Calculated properties

LiC2HO2 (space group P-1) by HSE06@PBE -> calculated minimum vertical band gap 4.758 eV
Ga2AlBAs4 (010) surface (space group Cm), d_slab = 5.7 Å by HISS -> calculated minimum vertical band gap 0.906 eV
TiCl2 (space group C2/m), free-standing 2D crystal, number of layers: 2 by HSE06+D3 -> calculated minimum vertical band gap 1.032 eV
Pb4SSe2Te (11-20) surface (space group R3m), d_slab = 4.3 Å by HSE06 hybrid DFT -> calculated minimum vertical band gap 2.170 eV
CsMoTeO6 (11-20) surface (space group P312), d_slab = 10.7 Å by r2SCAN meta-GGA -> calculated minimum vertical band gap 2.868 eV
ScBiS3 (space group P21/m) by optB86b-vdW -> calculated minimum vertical band gap 1.278 eV
Sc2S3 (001) surface (space group Fddd), d_slab = 21.8 Å by HSE06 hybrid DFT -> calculated minimum vertical band gap 2.213 eV [experiment: bulk Sc2S3 (Fddd): band gap 2.8 eV]
InGa2Te2Se (space group Cm), sheet, 2 layers by HSE06+D3 -> calculated minimum vertical band gap 1.998 eV
Hf5S6Se4 (space group C2/m), free-standing 2D crystal, 1 monolayer by r²SCAN+D3(BJ) -> calculated minimum vertical band gap 1.344 eV
SrSiO3 (space group Pna21), (010) surface, 11.3 Å film by DFT-LDA -> calculated minimum vertical band gap 4.033 eV
BaCaCdAs2 (space group Cmc21) by GW (G0W0 from PBEsol) -> calculated minimum vertical band gap 1.207 eV
Cu2ZrSTe2 (space group C2/m) by HSE06 hybrid DFT -> calculated minimum vertical band gap 1.102 eV
Sr2HgAsSb (110) surface (space group Cmc21), d_slab = 8.8 Å by HSEsol -> calculated minimum vertical band gap 1.058 eV
ScGeBiTe4 (space group R3m), free-standing 2D crystal, 1 monolayer by r²SCAN+rVV10 -> calculated minimum vertical band gap 1.048 eV
In4P3Sb, film, in (11-20) orientation,, ≈11-Å-thick layer, film plane {110} in the underlying cubic frame by HSE12s -> calculated minimum vertical band gap 1.381 eV
LuMoO4Cl (space group P-1), (001) surface, 13.0 Å film by DFT (PBEsol) -> calculated minimum vertical band gap 2.445 eV
AcHO2 (100) surface (space group P21), d_slab = 17.0 Å by r2SCAN meta-GGA -> calculated minimum vertical band gap 3.870 eV
16H polytype of CdI2 (space group P63mc), free-standing 2D crystal, number of layers: 3 by DFT-LDA -> calculated minimum vertical band gap 2.413 eV [experiment: CdI2 (4-layer polytype, P-3m1): smallest direct gap 3.6 eV (film, 150 nm, 295 K, optical absorption)]
CsAsH (space group C2/m), (010) surface, 5.6 Å film by HSE06 hybrid DFT -> calculated minimum vertical band gap 1.250 eV
NbSiC2 (space group Pmn21), (100) surface, 6.3 Å film by r²SCAN+D3(BJ)-ATM (remark: doubtful: the gap is so narrow that the bands may be crossed or inverted) -> calculated minimum vertical band gap 0.353 eV
LiCaGaN2 (space group P21/c), (010) surface, 10.3 Å film by HSE06 hybrid DFT -> calculated minimum vertical band gap 2.727 eV
MgCd4Se5 (space group Cm) by HSE12s -> calculated minimum vertical band gap 1.923 eV, hole conductivity effective mass (directional harmonic mean) 0.335 m_e
CaZnP (space group C2/m) by r2SCAN meta-GGA -> calculated minimum vertical band gap 1.024 eV
YLF (LiYF4) by HSE06 hybrid DFT -> calculated minimum vertical band gap 10.29 eV [experiment: band gap 10.0 eV (scheelite)]